Calculated properties

DFT-PBEsol gives BaSrZrHfO6 (space group Pmmm) an a of 4.142 Å, a b of 5.860 Å, a cell length c of 5.863 Å, a mass per unit volume of 6.893 g/cm^3, a mean nearest-neighbour distance of 2.236 Å and a shortest Sr nearest-neighbour distance of 2.912 Å.
DFT-PBEsol predicts that W4Mo3 (space group Fmmm) has an a of 3.145 Å, a b of 4.459 Å, a cell length c of 31.08 Å, a mass per unit volume of 15.59 g/cm^3, a mean nearest-neighbour distance of 2.719 Å and a shortest Mo nearest-neighbour distance of 2.717 Å.
DFT-PBE predicts that Sc2AlN3 (space group P-3m1) (under an applied pressure of 3 GPa) has an a of 3.091 Å, a cell length c of 7.519 Å, a mass per unit volume of 4.242 g/cm^3, a mean nearest-neighbour distance of 2.164 Å and a ⟨d⟩ from the Al site to its 6 NNs of 2.110 Å.
DFT-PBEsol gives CrNbS4 (space group Cmmm) (-1.5% biaxial strain in the (001) plane) an a of 7.904 Å, a b of 8.027 Å, a cell length c of 3.401 Å, a mass per unit volume of 4.204 g/cm^3, a mean nearest-neighbour distance of 2.312 Å and a shortest Cr nearest-neighbour distance of 2.279 Å.
DFT-PBEsol gives monoclinic sodium hydroxide (biaxially strained by -2% in the (001) plane) an a of 3.339 Å, a b of 3.303 Å, a cell length c of 5.705 Å, a mass per unit volume of 2.203 g/cm^3, a mean nearest-neighbour distance of 1.425 Å and a shortest H nearest-neighbour distance of 0.977 Å. In experiments on unstrained NaOH (Cmcm), the density is 2.03 g/cm³.
DFT-PBEsol predicts that BaIn2Al2 (space group Imm2) (biaxially strained by +1.2% in the (001) plane) has an a of 4.781 Å, a b of 4.793 Å, a cell length c of 11.45 Å, a mass per unit volume of 5.328 g/cm^3, a mean nearest-neighbour distance of 2.918 Å and a shortest Al nearest-neighbour distance of 2.705 Å.
DFT-PBE gives zinc silicon nitride (space group R3m) an a of 3.089 Å, a cell length c of 15.67 Å, a mass per unit volume of 4.673 g/cm^3, a mean nearest-neighbour distance of 1.793 Å, a shortest N nearest-neighbour distance of 1.663 Å and a maximum first-shell bond length around nitrogen of 2.126 Å.
DFT-PBEsol gives wurtzite cadmium oxide an a of 3.638 Å, a cell length c of 5.685 Å, a mass per unit volume of 6.544 g/cm^3, a mean nearest-neighbour distance of 2.192 Å, a shortest Cd nearest-neighbour distance of 2.192 Å and a maximum first-shell bond length around cadmium of 2.215 Å. When CdO (cubic, Fm-3m) is measured, the density is 8150 kg/m³ (298 K).
DFT (r2SCAN) predicts that Ti2ZrCN2 (space group I4/mmm) (biaxially strained by -4.5% in the (110) plane) has an a of 3.115 Å, a cell length c of 12.47 Å, a mass per unit volume of 6.245 g/cm^3, a mean nearest-neighbour distance of 2.028 Å, a shortest Zr nearest-neighbour distance of 2.127 Å and a maximum first-shell bond length around zirconium of 2.276 Å.
DFT-PBE gives InAlPAs (space group Pmm2) an a of 4.107 Å, a b of 4.137 Å, a cell length c of 5.846 Å, a mass per unit volume of 4.140 g/cm^3, a mean nearest-neighbour distance of 2.476 Å and a shortest Al nearest-neighbour distance of 2.422 Å.
PBE+D3(BJ) gives NbW3S8 (space group Pmm2) (+1.2% strain applied along the [001] axis) an a of 3.183 Å, a b of 11.96 Å, a cell length c of 5.599 Å, a mass per unit volume of 7.015 g/cm^3, a mean nearest-neighbour distance of 2.415 Å and a shortest S nearest-neighbour distance of 2.411 Å.
DFT-PBEsol gives Si2N2O (space group Cmc21) (-1.2% biaxial strain in the (001) plane) an a of 8.824 Å, a b of 5.455 Å, a cell length c of 4.879 Å, a mass per unit volume of 2.834 g/cm^3, a mean nearest-neighbour distance of 1.666 Å and a shortest Si nearest-neighbour distance of 1.628 Å. Measurements on Si2N2O (Cmc21) find a = 8.871, b = 5.491, c = 4.85 Å (diffraction, on the paper's own axes). Measurements on unstrained Si2N2O (Cmc21) find a density of 2.8 g/cm³ (theoretical (fully dense) density).
DFT (r2SCAN) predicts that ordered Sc0.75Al0.25N (space group P21/m) (biaxially strained by -2.4% in the (001) plane) has an a of 5.272 Å, a b of 3.038 Å, a cell length c of 10.40 Å, a mass per unit volume of 4.401 g/cm^3, a mean nearest-neighbour distance of 2.142 Å and a shortest Al nearest-neighbour distance of 2.069 Å.
DFT-PBE predicts that Cu (space group I4/mmm) has an a of 2.976 Å, a cell length c of 2.721 Å, a mass per unit volume of 8.755 g/cm^3, a mean nearest-neighbour distance of 2.506 Å and a shortest interatomic distance involving Cu of 2.506 Å. In experiments on Cu (fcc, Fm-3m), the density is 8.9 g/cm³.
DFT-PBEsol gives K2CoI4 (space group P21/m) (biaxially strained by +0.8% in the (001) plane) an a of 7.595 Å, a b of 7.975 Å, a cell length c of 9.604 Å, a mass per unit volume of 3.886 g/cm^3, a mean nearest-neighbour distance of 2.817 Å and a shortest Co nearest-neighbour distance of 2.536 Å.
rev-vdW-DF2 gives WMoTe4 (space group P-3m1) an a of 3.549 Å, a cell length c of 28.21 Å, a mass per unit volume of 8.528 g/cm^3 and a mean nearest-neighbour distance of 2.741 Å.
PBE+D3(BJ) predicts that Mo2SSeTe2 (space group P3m1) (biaxially strained by +0.75% in the (0001) plane) has an a of 3.367 Å, a cell length c of 12.97 Å, a mass per unit volume of 7.277 g/cm^3, a mean nearest-neighbour distance of 2.587 Å, a shortest Se nearest-neighbour distance of 2.556 Å and a maximum first-shell bond length around selenium of 2.556 Å.
DFT-PBE gives ZrWTe8 (space group P422) an a of 6.607 Å, a cell length c of 7.029 Å, a mass per unit volume of 7.012 g/cm^3 and a mean nearest-neighbour distance of 2.874 Å.
DFT (r2SCAN) gives SnWO5 (space group Pmn21) (biaxially strained by -4.5% in the (010) plane) an a of 3.631 Å, a b of 3.950 Å, a cell length c of 12.78 Å, a mass per unit volume of 6.934 g/cm^3, a mean nearest-neighbour distance of 1.856 Å and a shortest Sn nearest-neighbour distance of 1.955 Å.
DFT-PBEsol predicts that In2CrO6 (space group P-31m) (+3% strain applied along the [0001] axis) has an a of 5.163 Å, a cell length c of 4.406 Å, a mass per unit volume of 6.164 g/cm^3, a mean nearest-neighbour distance of 1.915 Å, a shortest O nearest-neighbour distance of 1.843 Å and a maximum first-shell bond length around oxygen of 1.843 Å.
DFT-PBE predicts that LiMg2Hg (space group Fm-3m) has an a of 6.794 Å, a mass per unit volume of 5.424 g/cm^3 and a mean nearest-neighbour distance of 2.942 Å.
PBE+U predicts that Ca3LaVO6 (space group C2/c) has an a of 9.425 Å, a b of 9.625 Å, a cell length c of 6.637 Å and a conventional unit cell angle β of 90.50 degrees.
rev-vdW-DF2 gives hexagonal GeSb4Te7 (space group P-3m1) (+1% biaxial strain in the (0001) plane) an a of 4.347 Å, a cell length c of 23.39 Å, a mass per unit volume of 6.301 g/cm^3, a mean nearest-neighbour distance of 3.044 Å, a shortest Ge nearest-neighbour distance of 3.016 Å and a maximum first-shell bond length around germanium of 3.016 Å. In the lab, unstrained GeSb4Te7 (hexagonal, P-3m1) shows a = 4.21, c = 23.65 Å. In the lab, unstrained GeSb4Te7 (trigonal, P-3m1) shows a density of 6.503 g/cm³ (calculated from lattice parameters).
DFT-PBEsol predicts that TiBiFe2O6 (space group R3) has an a of 5.270 Å, a cell length c of 14.06 Å, a mass per unit volume of 6.845 g/cm^3, a mean nearest-neighbour distance of 1.984 Å, a shortest Fe nearest-neighbour distance of 1.951 Å and a maximum first-shell bond length around iron of 2.153 Å.
DFT-PBEsol predicts that orthorhombic BTO (biaxially strained by +2% in the (010) plane) has an a of 4.041 Å, a b of 5.639 Å, a cell length c of 5.819 Å, a mass per unit volume of 5.841 g/cm^3, a mean nearest-neighbour distance of 2.077 Å and a shortest O nearest-neighbour distance of 1.850 Å. As measured, BaTiO3 (Amm2) has a = 3.99, b = 5.669, c = 5.682 Å (diffraction, on the paper's own axes). As measured, unstrained BaTiO3 (P4mm) has a density of 6.02 g/cm³ (300 K).
DFT-PBEsol gives NaInB2C2 (space group P-3m1) (under an applied pressure of 3 GPa) an a of 2.808 Å, a cell length c of 9.276 Å, a mass per unit volume of 4.809 g/cm^3, a mean nearest-neighbour distance of 1.985 Å, a shortest C nearest-neighbour distance of 1.622 Å and a maximum first-shell bond length around carbon of 1.622 Å.
DFT-PBEsol predicts that Pb2CoZnS4 (space group P4/mmm) (under an applied pressure of 1 GPa) has an a of 4.409 Å, a cell length c of 9.702 Å, a mass per unit volume of 5.872 g/cm^3, a mean nearest-neighbour distance of 2.354 Å, a shortest Zn nearest-neighbour distance of 2.122 Å and a maximum first-shell bond length around zinc of 2.122 Å.
r2SCAN+D3(BJ) gives Sb2SeTe2 (space group R3m) (+1% strain applied along the [11-20] axis) an a of 4.195 Å, a cell length c of 30.03 Å, a mass per unit volume of 6.248 g/cm^3, a mean nearest-neighbour distance of 2.943 Å, a shortest Sb nearest-neighbour distance of 2.811 Å and a maximum first-shell bond length around antimony of 3.175 Å.
DFT-PBEsol predicts that V2Ir3Cu3 (space group P-4m2) (under an applied pressure of 20 GPa) has an a of 3.596 Å, a cell length c of 7.411 Å, a mass per unit volume of 15.06 g/cm^3, a mean nearest-neighbour distance of 2.532 Å, a shortest V nearest-neighbour distance of 2.521 Å and a maximum first-shell bond length around vanadium of 2.644 Å.
DFT-PBE predicts that AuAg2In (space group Fm-3m) has an a of 6.727 Å, a mass per unit volume of 11.51 g/cm^3, a mean nearest-neighbour distance of 2.913 Å, a shortest Ag nearest-neighbour distance of 2.913 Å and a maximum first-shell bond length around silver of 2.913 Å.
DFT-PBEsol gives InGaAl2O6 (space group Pm) an a of 4.139 Å, a b of 3.203 Å, a cell length c of 10.21 Å, a mass per unit volume of 4.106 g/cm^3, a mean nearest-neighbour distance of 1.814 Å and a conventional unit cell angle β of 90.93 degrees.
DFT-PBEsol gives Hf4CrN5 (space group I4/m) (-3% biaxial strain in the (001) plane) an a of 6.776 Å, a cell length c of 4.508 Å, a mass per unit volume of 13.41 g/cm^3, a mean nearest-neighbour distance of 2.115 Å, a shortest Hf nearest-neighbour distance of 2.115 Å and a maximum first-shell bond length around hafnium of 2.255 Å.